DFT results

Formula & Space group & experiment & Functional & Remark & Result \\
\hline
tetragonal ZnAu$_2$O$_4$ & I4$_1$/amd & - & MACE-MPA-0 (machine-learned potential) & - & shear modulus (Hill average) 24.03 GPa; Young's modulus (Hill average) 63.79 GPa; elastic constant C11 177.0 GPa; elastic constant C12 46.85 GPa; elastic constant C13 36.73 GPa; elastic constant C33 54.19 GPa \\
orthorhombic Ti$_3$SrBa$_2$O$_9$ & Pmm2 & - & rigid-ion Morse (force field) & doubtful & shear modulus (Hill average) 89.55 GPa; Young's modulus (Hill average) 227.4 GPa; elastic constant C11 234.7 GPa; elastic constant C12 131.1 GPa; elastic constant C13 128.7 GPa; elastic constant C33 233.4 GPa \\
orthorhombic Te & Pmma & Te (A8, P3121): shear modulus = 15.7 GPa; Te (P3121): Young's modulus = 41 GPa, Debye temperature = 153 K (low temperature limit); Te (P3221): transverse speed of sound = 1.41 km/s (polycrystal, 98% dense, ultrasonic pulse-echo); Te (hexagonal, P3121): Poisson's ratio = 0.33, longitudinal speed of sound = 2610 m/s (293 K) & SevenNet-0 (machine-learned potential) & doubtful: it relaxed to a cell whose proportions differ from the given one's by over 8% & shear modulus (Hill average) 6.40 GPa; Young's modulus (Hill average) 18.40 GPa; Poisson's ratio (Hill average) 0.438; longitudinal speed of sound in a polycrystal 2.983 km/s; transverse speed of sound in a polycrystal 0.995 km/s; elastic Debye temperature 105.3 K \\
cubic Ag & Fm$\bar{3}$m & shear modulus = 27 GPa, Young's modulus = 82.7 GPa (fcc), C11 = 123 GPa, C12 = 93.7 GPa (single crystal, 298 K), C44 = 46.1 GPa (A1, single crystal, 298 K, adiabatic), Poisson's ratio = 0.38 (fcc) & EAM (force field) & - & shear modulus (Hill average) 29.88 GPa; Young's modulus (Hill average) 81.82 GPa; elastic constant C11 124.8 GPa; elastic constant C12 93.85 GPa; elastic constant C44 46.30 GPa; Poisson's ratio (Hill average) 0.369 \\
InGa3N3As & P3m1 & - & GFN1-xTB (tight binding) & - & shear modulus (Hill average) 31.75 GPa; Young's modulus (Hill average) 83.91 GPa; elastic constant C11 121.2 GPa; elastic constant C12 52.50 GPa; elastic constant C13 52.83 GPa; elastic constant C33 149.6 GPa \\
ThCu4Al8 & I4/mmm & - & PET-OMat-S (machine-learned potential) & - & shear modulus (Hill average) 53.06 GPa; Young's modulus (Hill average) 135.4 GPa; elastic constant C11 180.9 GPa; elastic constant C12 57.16 GPa; elastic constant C13 67.69 GPa; elastic constant C33 159.7 GPa \\
rhombohedral Hf$_3$GeO$_8$ & R$\bar{3}$ & - & DFT (PBEsol) & - & shear modulus (Hill average) 102.4 GPa; Young's modulus (Hill average) 271.4 GPa; elastic constant C11 417.0 GPa; elastic constant C12 203.0 GPa; elastic constant C13 156.7 GPa \\
tetragonal LaNaSbI & P4/mmm & - & PBE+D3 & doubtful & shear modulus (Hill average) 19.17 GPa; Young's modulus (Hill average) 49.42 GPa; elastic constant C11 65.35 GPa; elastic constant C12 50.64 GPa; elastic constant C13 9.82 GPa; elastic constant C33 82.32 GPa \\